First-principles data

Formula; Space group; System; Functional; Remark; Formation energy [eV/atom]; measured
4H-ZnS; -; P63mc configuration 1 prior to optimization; DFT (PBEsol); -; -0.82; ZnS (F-43m): formation enthalpy -206.1 kJ/mol
Co6TiZnC2; P4/mmm, no. 123; -; DFT (PBEsol); -; -0.18; -
Zr2Ba3Te7; I4/mmm, no. 139; -; DFT-LDA; doubtful: it includes the strain energy of another functional's geometry; -1.21; -
TiSiO4; P2, no. 3; -; SevenNet-0 (machine-learned potential); -; -2.92; -
V2HfSi3; Cmmm, no. 65; -; PET-OMAD-S (machine-learned potential); -; -0.36; -
Nb4Ta3N7; C2/m, no. 12; -; MS2; doubtful: it includes the strain energy of another functional's geometry; -1.02; -
YSc4N5; C2/m, no. 12; -; DFT (PBEsol); -; -2.01; -
YKF4; R-3m, no. 166; -; PET-MAD-S 1.6+D3(BJ) (machine-learned potential); -; -4.06; -
TaSiCSn; P3m1, no. 156; -; DFT-LDA; -; 0.54; -
FePt2Pd; Pmmm; -; DFT (PBEsol); -; -0.15; -
Zn2HgCd3S6; Cm, no. 8; -; PET-OMAD-S (machine-learned potential); -; -0.60; -
HfV2SnO8; I-42m; -; PBE+U; -; -2.57; -
Co6W; I4/mmm, no. 139; -; PET-OMat-S (machine-learned potential); -; 0.09; -
Bi4Mg4CaBa; P2/m, no. 10; -; PET-OMat-S (machine-learned potential); -; -0.54; -
Al3ScO6; Pm, no. 6; -; DFT (PBE); -; -2.92; -
BiCuTe2; R-3m, no. 166; -; DFT-LDA; -; -0.03; BiCuTe2 (phase not stated): formation enthalpy -61.3 kJ/mol (298 K, EMF)
PbHfCSn; R3m, no. 160; -; rev-vdW-DF2; -; 0.21; -
Cu2ScAlO4; P-3m1; -; DFT (r2SCAN); -; -2.37; -
TiWSe4; P-6m2, no. 187; -; DFT-LDA; doubtful: it includes the strain energy of another functional's geometry; -0.80; -
InPt2YP; P4/nmm, no. 129; -; DFT (PBE); -; -0.75; -
B3AsSb2; P3m1, no. 156; -; PET-OMAD-S (machine-learned potential); -; 0.29; -
PbCs2Te3; Cmcm, no. 63; -; RPBE; doubtful: it includes the strain energy of another functional's geometry; -0.66; -
SbGa3PAs3; Pm; -; DFT (PBEsol); -; -0.10; -
Cd2SnZnO4; I4mm, no. 107; -; DFT (r2SCAN); doubtful: it includes the strain energy of another functional's geometry; -1.07; -